Calculated properties

Compound; Space group; Case; Theory; Remark; Highest optical phonon frequency at Γ [cm⁻¹]; measured
Zr2VTiSi4; Pm; -; PBEsol; without LO-TO splitting; 436; -
HfTaNbIr; F-43m; -; SevenNet-l3i5 (machine-learned potential); without LO-TO splitting; 168; -
Sn2Cd2Se3Te; Pm; -; SevenNet-l3i5 (machine-learned potential); "doubtful: it relaxed to a cell whose proportions differ from the given one's by over 8%; without LO-TO splitting"; 141; -
1T-vanadium disulfide; -; +2.4% uniaxial strain along [11-20], other dimensions held; r2SCAN+D3(BJ); without LO-TO splitting; 384; unstrained VS2 (P-3m1): highest zone-centre phonon = 390 cm⁻¹ (powder, 5 K, far-infrared absorption in a CsI pellet)
zinc(II) oxide; P6_3mc, No. 186; +0.5% biaxial strain in the (11-20) plane; HSE06; without LO-TO splitting; 576; -
In6Ir; P4/mmm, No. 123; -2% biaxial strain in the (001) plane; r²SCAN; without LO-TO splitting; 165; -
Al3CuSn2Zr3; P-62m, No. 189; -; PBEsol; without LO-TO splitting; 311; -
InSbSe3; Cmc21; +3% uniaxial strain along [100], other dimensions held; rVV10; without LO-TO splitting; 197; -
Ba2Br5; Ibam; -; PBEsol; without LO-TO splitting; 155; -
COTi4; P2/m, No. 10; -; LDA; without LO-TO splitting; 672; -
vacancy-ordered double perovskite cesium hexaiodotellurate; -; -; r2SCAN+D3(BJ)-ATM; without LO-TO splitting; 158; -
ordered Ga1.5Al0.5NP; Cm, No. 8; -0.75% uniaxial strain along [010]; PET-OMat-S+D3(BJ) (machine-learned potential); without LO-TO splitting; 562; -
MoP4TaW2; C2, No. 5; -; PBEsol; without LO-TO splitting; 427; -
InGa3AsBi3; R3m; -; PBEsol; without LO-TO splitting; 233; -
RbAgBr2; R-3m; -; PBEsol; without LO-TO splitting; 120; -
ordered Ga0.5Al0.5BP2; Amm2, No. 38; -3% biaxial strain in the (001) plane; HSE06; without LO-TO splitting; 725; -
Ga2RhRu; P4/mmm, No. 123; -; PBEsol; without LO-TO splitting; 261; -
ilmenite-type MnNiO3; R-3; -3% biaxial strain in the (0001) plane; r²SCAN; without LO-TO splitting; 695; -
BaMg4SiSn2; P4/mmm, No. 123; on the lattice of BaMg4Ge2Si; HSE06; without LO-TO splitting; 335; -
ordered ZnGe0.5Si0.5N2; I-4, No. 82; -; r²SCAN; without LO-TO splitting; 835; -
CaRuCu2; R3m; -; PBEsol; without LO-TO splitting; 263; -
ordered In0.2Al0.8N; R-3m, No. 166; at 12 GPa; PBEsol; without LO-TO splitting; 832; -
ordered SrS0.25Se0.75; R-3m, No. 166; -; PBEsol; without LO-TO splitting; 237; -
B2Cl3I3; P-6; at 0.5 GPa; LDA; without LO-TO splitting; 931; -
CaGaNbOs; F-43m, No. 216; -; HSE06; without LO-TO splitting; 291; -
Heusler TaRu2Al; Fm-3m; -; PET-OMAD-S (machine-learned potential); without LO-TO splitting; 304; -
indium antimonate; Cmcm, No. 63; on the lattice of InAsO4; HSE06; without LO-TO splitting; 827; -
GaLa3Zn2; P4/mmm, No. 123; -; PBEsol; without LO-TO splitting; 124; -
ScTi2Si2; P4/mbm; -; PBEsol; without LO-TO splitting; 425; -
ordered Ga0.5Al0.5As0.75Sb0.25; C2, No. 5; -3% biaxial strain in the (001) plane, other dimensions held; r²SCAN; without LO-TO splitting; 385; -
Cl6Pb2Sn; R-3m, No. 166; -; r2SCAN+rVV10; without LO-TO splitting; 199; -
B20 nickel monosilicide; P2_13, No. 198; +2.4% uniaxial strain along [111], other dimensions held; r²SCAN; without LO-TO splitting; 374; NiSi (Pnma): highest zone-centre phonon = 398 cm⁻¹ (film, Raman scattering at room temperature)